Calculated properties

cubic calcium telluride (100) deposited on cubic barium telluride (100) by r2SCAN+rVV10 with HSE06 band edges → valence offset (film less substrate) 0.161 eV, conduction offset (film less substrate) 0.141 eV
hexagonal tungsten disulfide (0001) on tetragonal barium peroxide (001) by r2SCAN+rVV10 → work of separation 0.398 J/m², shortest distance across 2.97 Å, interface dipole 0.206 eV
PtS2 on MoS2 by r2SCAN+rVV10 → binding energy 16.1 meV/Å², spacing 3.40 Å, interface dipole 0.0116 eV
cubic indium antimonide (110) on tetragonal tin dioxide (100) by r2SCAN+rVV10 → work of separation 0.898 J/m², shortest distance across 2.17 Å, interface dipole -1.45 eV
C54-Si$_2$Ti by DFT (r2SCAN) → volume 14.0 Å³/atom [experimental value: volume 14.14 Å³/atom (diffraction)]
I-4 ZnGa2Te4(100) on F-43m AlAs(110) by r2SCAN+rVV10 with HSE06 band edges → valence offset (film less substrate) 0.397 eV, conduction offset (film less substrate) -0.0438 eV
β-Ta$_2$N(11$\bar{2}$$\bar{1}$) deposited on zinc-blende zinc telluride (110) by r2SCAN+rVV10 with HSE06 band edges (remark: this method failed a lab check: a barrier's change between two metals on one substrate) → electron barrier 0.910 eV, hole barrier 1.12 eV
RuAl(110) on Sc2O3(110) (bixbyite structure) by r2SCAN+rVV10 → spacing 2.16 Å
silver(111) coating on corundum-type indium oxide (01$\bar{1}$2) by r2SCAN+rVV10 with HSE06 band edges → electron barrier 0.0939 eV [experimental value: Ag on In2O3: Schottky barrier for electrons 0.22 eV (single crystal, melt-grown, cleaved in ultrahigh vacuum)]
hexagonal tantalum diboride (10$\bar{1}$2) deposited on zinc-blende zinc telluride (100), fit 2 by r2SCAN+rVV10 with HSE06 band edges (remark: this method failed a lab check: a barrier's change between two metals on one substrate) → electron barrier 0.700 eV, hole barrier 1.33 eV
Cmcm CrB(111) on P63/mmc TlInS2(0001) by r2SCAN+rVV10 (remark: this method failed a lab check: work of separation) → work of separation 0.630 J/m²
I-42d CuAlS2(101) on R-3m B6As(01-12) by r2SCAN+rVV10 → work of separation 1.68 J/m², shortest distance across 1.84 Å, interface dipole 0.351 eV